Calculated properties

crystal, symmetry, case, functional, result, experiment
Pt3SSe5, P3m1, "(0001) in-plane biaxial strain of +3%, no out-of-plane cell relaxation", PBE+D3(BJ), density of states N(E) averaged over approximately EF ± 0.2 eV 0.231 states/eV per atom; E_strain 25.12 meV per atom; average in-plane stress (tensile positive) 6.781 GPa, -
brookite TiO2, Pbca, -, PBE, E − E_anatase 14.98 meV per atom, -
PbAl2ZrO6, R32, -, TPSS, calculated minimum direct energy gap 2.798 eV, -
Pb2NiZn7O10, P3m1, -, PBE+U, magnetic moment 0.1 Bohr magnetons per atom, -
cuprite-type Ag2O, -, -, revPBE, V/N 19 Å^3/atom, volume 17.50 Å³/atom (diffraction)
trigonal Te, P3121, -, HSE06, calculated Eg 0.6 eV, band gap 0.33 eV (hexagonal)
Ti3Al5, Pmmm, -1% uniaxial strain parallel to [100], EAM (force field), V/N 17 Å^3/atom, -
stannite Cu2CdSnS4, -, "(001) in-plane biaxial strain of +2.4%, no out-of-plane cell relaxation", r²SCAN, E_strain 10.70 meV per atom; average in-plane stress (tensile positive) 3.360 GPa, -
Pd2IrNiGe2, P-6m2, -, MACE-MPA-0 (machine-learned potential), formation energy -0.3 eV atom⁻¹, -
ScCu3In2O6, C2/m, -1.2% biaxial strain in the (001) plane, PBEsol, unit-cell edge length a 16.86 Å; lattice constant b 3.235 Å; c-axis lattice parameter 6.066 Å; ρ_calc 5.911 g/cc; average nearest-neighbor distance ⟨dNN⟩ 1.904 Å; shortest Cu–X distance (X in the first shell) 1.818 Å, -
Zn2SnGeO6, R3, -2% (0001) biaxial strain, rigid-ion Morse (force field), V/N 10 Å^3/atom, -
VCrH, Cm, +4.5% (001) biaxial strain, PBE, density of states N(E) averaged over approximately EF ± 0.2 eV 0.641 states/eV per atom; average band velocity magnitude at EF 2.930 10⁵ m/s; E_strain 31.71 meV per atom; average in-plane stress (tensile positive) 12.10 GPa, -
orthorhombic BaCl2, Pnma, +1.5% (100) biaxial strain, PET-OMat-S (machine-learned potential), V/N 31 Å^3/atom, unstrained BaCl2 (Pnma): volume 29.24 Å³/atom (diffraction)
K2TaNbO6, Pm, -1.5% (001) biaxial strain, HSE06@PBE, calculated minimum direct energy gap 4.513 eV, -
Sc7InN8, P2/m, +1.5% (001) biaxial strain, PBE, longest N–X distance (X = first-shell neighbor) 2.366 Å; strain component in the direction normal to (001) -0.658 %, -
K2TeOF4, Cmcm, pressure: 1.5 GPa, r²SCAN, unit-cell edge length a 6.174 Å; lattice constant b 12.99 Å; c-axis lattice parameter 6.550 Å; ρ_calc 3.764 g/cc; average nearest-neighbor distance ⟨dNN⟩ 2.158 Å; shortest Te–X distance (X in the first shell) 1.792 Å, "K2TeOF4 (Cmcm): a = 6.3, b = 13.989, c = 6.517 Å (diffraction, on the paper's own axes)"